DFT results

CdMnS2 in R3m, rhombohedral by GGA-PBEsol => cell length a 4.026 Å, cell length c 19.53 Å
Ga5Al2As7 in Cm, monoclinic, Ge at the Ga position (Ge_Ga) (site 2 of 5), 1/15 substitution by GGA-PBEsol => cell length a 6.999 Å, b 4.044 Å, cell length c 23.06 Å, ⟨dNN⟩ (dopant site, 4-fold coordination) 2.498 Å, relative change in volume per atom 0.851 %
Mg4CdZnO6 in P-3m1, trigonal by GGA-PBEsol => cell length a 3.039 Å, cell length c 15.02 Å
tungsten trioxide in Pm-3m, cubic by GGA-PBE => cell length a 3.824 Å [experimental value: a = 3.772 Å (powder)]
K4Br3Cl in Pm-3m, cubic by GGA-PBE => cell length a 6.612 Å
marcasite chromium diantimonide by GGA-PBE (remark: not the ground state) => cell length a 5.966 Å, b 6.895 Å, cell length c 3.458 Å, density 6.900 g cm⁻³, mean distance to the closest neighbouring atom 2.725 Å, minimum nearest-neighbour distance 2.725 Å [experimental value: a = 6.034, b = 6.866, c = 3.266 Å (polycrystal, X-ray diffraction, on the paper's own axes), density 7.24 g/cm³ (loellingite)]
Zn2SSe in P3m1, P substituting for Se (site 3 of 3), 11.1% P by r²SCAN => cell length a 3.885 Å, cell length c 19.23 Å, ⟨dNN⟩ (dopant site, 4-fold coordination) 2.306 Å, relative change in volume per atom -0.879 %
diamond cubic Si in Fd-3m, Ga substituting for Si, 1 in 32 by GGA-PBE => cell length a 5.486 Å, relative change in volume per atom 0.590 %
dhcp gold by GGA-PBEsol => cell length a 2.868 Å, cell length c 9.538 Å, density 19.26 g cm⁻³, mean distance to the closest neighbouring atom 2.868 Å, minimum nearest-neighbour distance 2.868 Å [experimental value: Au (fcc, Fm-3m): density 19.32 g/cm³ (273 K)]
chalcopyrite ZnSnP2 in I-42d by r²SCAN => cell length a 5.652 Å, cell length c 11.31 Å [experimental value: a = 5.65, c = 11.3 Å]
InGa2N3 in P3m1, trigonal, O at the N position (O_N) (site 2 of 6), 1/18 substitution by GGA-PBE => cell length a 3.344 Å, cell length c 16.48 Å, ⟨dNN⟩ (dopant site, 4-fold coordination) 2.106 Å, relative change in volume per atom 1.015 %
NbMoS2Se2 in P-6m2, hexagonal by r2SCAN+D3(BJ) => cell length a 3.318 Å, cell length c 12.51 Å
Mg6SeTe5 in P3m1, trigonal, Bi at the Te position (Bi_Te) (site 2 of 5), 5% Bi-doped by GGA-PBE => cell length a 4.540 Å, cell length c 22.36 Å, ⟨dNN⟩ (dopant site, 4-fold coordination) 2.886 Å, relative change in volume per atom 0.397 %
ScInO3 in R3c, rhombohedral by GGA-PBEsol => cell length a 5.410 Å, cell length c 14.44 Å
mercury selenide in P3221, trigonal by GGA-PBE => cell length a 4.562 Å, cell length c 9.986 Å
La3Co4Sn13 in Pm-3n, cubic by GGA-PBEsol => cell length a 9.548 Å [experimental value: a = 9.643 Å (diffraction)]
Hf2Sn2S3Se5 in Pm, monoclinic by r2SCAN+D3(BJ) => cell length a 6.525 Å, b 3.727 Å, cell length c 12.26 Å
SbTe in P-3m1, trigonal by GGA-PBEsol => cell length a 4.296 Å, cell length c 23.34 Å, density 6.661 g cm⁻³, mean distance to the closest neighbouring atom 3.018 Å, minimum nearest-neighbour distance 2.929 Å [experimental value: a = 4.26, c = 23.9 Å (BiSe type)]
potassium tetrachloroplatinate in P4/mmm, tetragonal by r²SCAN => cell length a 7.033 Å, cell length c 4.128 Å [experimental value: a = 6.99, c = 4.13 Å (K2PtCl4 type)]
Ni4GeSi3 in R3, Pd substituting for Ni (next to 1 Ge, 6 Ni and 6 Si), 12.5% Pd by GGA-PBEsol => cell length a 6.411 Å, cell length c 8.028 Å, ⟨dNN⟩ (dopant site, 13-fold coordination) 2.656 Å, relative change in volume per atom 3.162 %
PbCdSSe in P3m1, trigonal, Bi at the Cd position (Bi_Cd), 1/9 substitution by rev-vdW-DF2 => cell length a 4.070 Å, cell length c 7.088 Å, ⟨dNN⟩ (dopant site, 6-fold coordination) 2.888 Å, relative change in volume per atom 1.459 %
Ni2GaBi in Pmc21, orthorhombic by GGA-PBEsol => cell length a 3.700 Å, b 6.007 Å, cell length c 5.710 Å, density 10.36 g cm⁻³, mean distance to the closest neighbouring atom 2.448 Å, minimum nearest-neighbour distance 2.371 Å
γ-stannous fluoride by GGA-PBEsol => cell length a 5.049 Å, cell length c 8.182 Å, density 4.990 g cm⁻³, mean distance to the closest neighbouring atom 2.127 Å, minimum nearest-neighbour distance 2.127 Å [experimental value: SnF2 (C2/c): density 4.85 g/cm³ (293 K)]
NbWS2Te2 in P3m1, trigonal, Ta at the Nb position (Ta_Nb), 25% Ta-doped by PBE+D3(BJ) (remark: doubtful: the cells may differ in a second way, such as a distortion that only some of them made, so their differences needn't come from the stated change) => cell length a 3.396 Å, cell length c 12.91 Å, ⟨dNN⟩ (dopant site, 3-fold coordination) 2.424 Å, relative change in volume per atom 0.231 %